Simulation summary

- Al2PtTi [Fm-3m, no. 225]: HSE06 hybrid DFT theoretical bandgap 0.0 eV
- paraguanajuatite (dibismuth triselenide), -4.5% [0001] uniaxial strain, lateral dimensions fixed: HSE06+D3(BJ) theoretical bandgap 0.3 eV; vs experiment: unstrained Bi2Se3 (tetradymite, R-3m): band gap 0.27 eV (298 K)
- Ta2Mo3 [Fmmm]: r2SCAN meta-GGA DOS near EF (about ±0.2 eV) 0.552 states/eV per atom
- MoNiAu2 [P4mm]: PET-OMat-S (machine-learned potential) lowest zone-centre optic mode frequency (negative when imaginary) 54.48 cm^-1
- LuAlCl6 [C2]: HSE06+D3 (remark: without LO-TO splitting) ω_max(Γ) 365 cm^-1
- NiCu2W [P4/mmm, no. 123]: DFT (PBEsol) second-order elastic constant C44 69.41 GPa
- Pd2Ga3 [P-3m1]: SCAN DOS near EF (about ±0.2 eV) 0.239 states/eV per atom
- Li2Sc2STe3 [C2], on the lattice of Li2In2STe3: DFT (PBEsol) lowest zone-centre optic mode frequency (negative when imaginary) 42.48 cm^-1, average ε∞ 6.008, n_avg (long-wavelength limit, mean over directions) 2.451
- B4PSb3 [R3m, no. 160]: rSCAN theoretical bandgap 0.7 eV
- Ge6SiO8 [F-43m, no. 216]: MACE-MPA-0 (machine-learned potential) V/N 16 Å^3/atom
- AlGaB2As4 [Pm, no. 6]: HSE06 hybrid DFT average As nearest-neighbor distance 2.145 Å
- AuK3CsCl3 [Pm-3m, no. 221], -1.5% equibiaxial strain in (111): HSE06 hybrid DFT theoretical lowest direct bandgap 4.692 eV
- B4PAsSb2 [Pmm2]: PBEsol+D4+SOC (remark: doubtful: the gap is so narrow that the bands may be crossed or inverted) theoretical lowest direct bandgap 0.090 eV
- Sn3Ag2Ca [P6/mmm, no. 191]: HSEsol second-order elastic constant C33 128.2 GPa, second-order elastic constant C44 1.68 GPa, Poisson's ratio from the Hill-averaged bulk and shear moduli 0.410, polycrystalline P-wave velocity 3.323 km s⁻¹, transverse sound velocity vt of the polycrystalline aggregate 1.297 km s⁻¹, Debye temperature (elastic) 149.9 K
- Ba6Se3TeS2 [C2/m, no. 12], -2% equibiaxial strain in (001): r2SCAN meta-GGA strain energy Es 7.586 meV/atom, mean in-plane normal stress in the tension-positive convention -1.703 GPa
- Al5GaN5P [P3m1, no. 156]: vdW-DF-cx DOS near EF (about ±0.4 eV) 0.085 states/eV per atom
- ZnMgCa [I4mm, no. 107], using the CaMgCu cell parameters: DFT (PBEsol) bulk resistivity × MFP, basal plane 12.55 10⁻¹⁶ Ω m², c-axis resistivity–mean free path product 10.99 10⁻¹⁶ Ω m²
- Pt2Co3Cu [P2/m, no. 10]: EAM (force field) V/N 12 Å^3/atom
- RuIr2Zn6Pd3 [Cmmm]: PET-MAD-S 1.6 (machine-learned potential) formation enthalpy -0.4 eV/atom
- ZrBi2PbO6 [R3, no. 146]: B3PW91 theoretical bandgap 3.8 eV
- 2H-copper aluminum dioxide: HSE06 hybrid DFT theoretical bandgap 3.5 eV
- RuTa5 [P4/mmm, no. 123]: r2SCAN+SOC V/N 17 Å^3/atom
- Ga4Al3NAs6 [R3m]: PET-MAD-S 1.6 (machine-learned potential) lowest zone-centre optic mode frequency (negative when imaginary) 32.11 cm^-1
- Al4SiC4 [P63mc], +2% uniaxial strain along [1-100]: r2SCAN meta-GGA theoretical lowest direct bandgap 2.065 eV; vs experiment: unstrained Al4SiC4 (hexagonal wurtzite-type Al4SiC4, P63mc): smallest direct gap 3.2 eV (phase modulated spectroscopic ellipsometry)
- In2Na2Se3Te [C2, no. 5]: DFT (PBEsol) V/N 32 Å^3/atom
- NiPt2Fe [P4/mmm, no. 123], +1% equibiaxial strain in (001): EAM (force field) lowest zone-centre optic mode frequency (negative when imaginary) 101.8 cm^-1
- AlAu [P63/mmc, no. 194]: vdW-DF2 DOS near EF (about ±0.2 eV) 0.345 states/eV per atom, mean Fermi velocity ⟨vF⟩ 10.84 10⁵ m/s
- SnThK2S4 [P2/m, no. 10]: r2SCAN+D3(BJ)-ATM average ε∞ 5.450, n_avg (long-wavelength limit, mean over directions) 2.334
- CaPbF6 [Fm-3m]: BLYP average ε∞ 2.078, n_avg (long-wavelength limit, mean over directions) 1.442, Δn (ne − no) 0.000
- AuPd [Pmmn], on the lattice of AuCu: PBEsol+DMFT maximum long-time d-shell magnetic moment in the paramagnetic phase 0.045 μB, highest instantaneous on-site magnetic moment of the d electrons 0.652 μB, quasiparticle mass enhancement factor m*/mb 1.065
- Al4Fe3MnY2C2 [Fmmm, no. 69]: r2SCAN meta-GGA DOS near EF (about ±0.4 eV) 0.553 states/eV per atom, arithmetic mean of the Voigt and Reuss shear moduli 116.1 GPa, Young's modulus E in the Hill approximation 280.0 GPa, highest Γ-point phonon frequency of the simulation cell 707.4 cm^-1, mixing energy relative to YMn2Al2C and YFe2Al2C in the P4/mmm structure 21.82 meV/atom, Poisson's ratio from the Hill-averaged bulk and shear moduli 0.205
- RbMgAsBr3Cl3 [P1]: HSE06 hybrid DFT formation enthalpy -1.3 eV/atom